TaKS3 (#160) | PET-OMAD-S (machine-learned potential) (remark: doubtful) | volume per atom: 22.2 A^3/atom
Ga2Al2SbAs3 (Cm) | PET-OMat-S (machine-learned potential) (remark: without LO-TO splitting) | highest phonon wavenumber at q = 0 (without LO–TO splitting): 335 cm^-1
VO2(B) | DFT (LDA) | density of electronic states g(E) within roughly 0.4 eV on either side of the Fermi level: 0.501 states/eV per atom | spin polarization P close to the Fermi level: 63.28 % | maximum atom-resolved spin moment: 0.771 μB
Bi2O2Se (I4/mmm) | DFT (PBEsol) (remark: without LO-TO splitting) | highest phonon wavenumber at q = 0 (without LO–TO splitting): 433 cm^-1
In2NP (#187) | DFT (LDA) | Fermi-surface average of vF: 2.259 10⁵ m/s
ZnTe (#216) | CHGNet 0.3.0 (machine-learned potential) | volume per atom: 29.7 A^3/atom; vs measured: volume 28.22 Å³/atom (diffraction)
TaNbC (P3m1), +3% biaxial strain in the (11-20) plane | DFT (PBEsol) | out-of-plane strain normal to (11-20): -1.754 %
W2VCN2 (#8), (010) in-plane biaxial strain of -1.5% | DFT (PBEsol) | density of electronic states g(E) within roughly 0.2 eV on either side of the Fermi level: 0.323 states/eV per atom | E_strain: 13.22 meV atom⁻¹ | mean biaxial stress (tension positive): -14.41 GPa